DFT results

| compound | symmetry | case | method | remark | result | measured |
|---|---|---|---|---|---|---|
| tetragonal SrPdNiSb2 | P4/nmm | (100) facet, film thickness 4.5 Å | PBEsol | - | work function Φ 3.80 eV | - |
| tetragonal HfMoSi4 | P4/mmm | neutral point defect V_{Si} (14-fold site), 24-atom supercell, elemental reference states | LAK | doubtful: it includes the strain energy of another functional's geometry | E_form 2.38 eV | - |
| monoclinic Cd2P3I | C2/c | point defect Te_{I}, 1 in every 6 substituted | HSE06 | - | calculated max. energy gap near E_F 1.620 eV; calculated HOMO-LUMO gap 0.000 eV | undoped Cd2P3I (C2/c): band gap 1.74 eV (powder) |
| V6Mo | C2/m | (100) surface, 4.4 Å film | r²SCAN | - | work function Φ 3.78 eV | - |
| tetragonal Mg4ZrZn5 | P4/mmm | (110) facet, film thickness 4.5 Å | PBEsol | - | work function Φ 3.63 eV | - |
| Ca2ZnO3 | Cmc21 | (100) surface, 11.2 Å film | HSE06 | - | calculated direct band gap 3.250 eV | - |
| triclinic MgCd3AsSe2I | P1 | - | r²SCAN | - | orientationally averaged effective hole mass (harmonic average) 0.578 m₀; formation energy referenced to the I-4 phases of Cd4AsSe2I and Mg4AsSe2I -4.849 meV/atom | - |
| tetragonal YBiO2I2 | P4mm | neutral point defect V_{I} (next to 1 Bi, 8 I, 4 O and 4 Y), 24-atom supercell, elemental reference states | MACE-MPA-0+D3(BJ) (machine-learned potential) | - | E_form 3.02 eV | - |
| RuB | - | slab model of the (10-10) surface, thickness ≈ 12 Å | HSEsol | - | density of states within about 0.2 eV of the Fermi energy 0.281 states/eV per atom | - |
| Fe2Pt3Al | Cmmm | - | PET-OMat-S (machine-learned potential) | - | softest optical mode frequency at q = 0 (negative if unstable) 61.24 1/cm | - |
| monoclinic Zn8CdSe9 | Cm | pair arrangement: intermediate | HSE06 | - | cell length a 7.039 Å; lattice parameter b 12.19 Å; lattice constant c 20.07 Å; minimum Cd–Cd separation 6.618 Å | - |
| WMoRuIr | Pmmm | Pd substituting for Ru, 1 in 8 | PBEsol | - | density of states within about 0.4 eV of the Fermi energy 0.721 states/eV per atom | - |
| rhombohedral Ni4ZnO8 | R-3m | point defect Cu_{Ni} (site 1 of 2), 1 in every 8 substituted | PBEsol+DMFT | not the ground state | maximum dynamically screened moment of a d shell in the paramagnetic state 1.819 μB; largest equal-time local magnetic moment of any d shell 1.870 μB | - |
| PtNi3GeSi3 | R3 | - | SG4 | doubtful: the average over energy may be far from the value at the Fermi level itself, and can even change the other way | density of states within about 0.4 eV of the Fermi energy 0.404 states/eV per atom | - |
| orthorhombic Cu2Zn3 | Fdd2 | - | BEEF-vdW | - | density of states within about 0.2 eV of the Fermi energy 0.225 states/eV per atom | - |
| orthorhombic SnGe11 | C222 | - | HSE06 | - | density of states within about 0.4 eV of the Fermi energy 0.013 states/eV per atom | - |
| SrYBS4 | P21/m | neutral S-on-B antisite, 28-atom cell, from the pure elements | HSE06 | doubtful: it includes the strain energy of another functional's geometry | E_form 4.19 eV | - |
| tetragonal Nb4Ru5Zn | P4/mmm | neutral point defect Nb_{Ru} (next to 8 Nb and 6 Ru), 40-atom supercell | BEEF-vdW | - | density of states within about 0.4 eV of the Fermi energy 0.872 states/eV per atom | - |
| monoclinic WMoSiGe3 | Cm | neutral point defect V_{Ge} (next to 3 Ge, 3 Mo, 2 Si and 2 W), 36-atom supercell, elemental reference states | rMS-RPBEl | doubtful: it includes the strain energy of another functional's geometry | E_form 1.97 eV | - |
| orthorhombic SrAg2GeS4 | I222 | (001) facet, film thickness 3.8 Å | PBEsol | - | surface energy γ 0.42 J m-2 | - |
| monoclinic Ti2TaMo6 | C2/m | (010) facet, film thickness 19.8 Å | rMS-RPBEl | - | work function Φ 4.55 eV | - |
| cubic Rb2CaCdF6 | Fm-3m | neutral point defect V_{Cd}, 40-atom supercell | r²SCAN | doubtful | total spin magnetic moment of the cell 2 μB | - |
| tetragonal Cu2HgI4 | P-42m | point defect Ga_{Hg}, 1 in every 4 substituted | LDA | - | calculated max. energy gap near E_F 0.823 eV; calculated HOMO-LUMO gap 0.000 eV | Cu2HgI4 (I-42m): band gap 1.96 eV (film, optical measurement) |
| tetragonal Ca2Cu2CoO2S2 | I4/mmm | - | MACE-MPA-0 (machine-learned potential) | doubtful: it relaxed to a cell whose proportions differ from the given one's by over 8% | average volume per atom 14.6 Å^3/atom | - |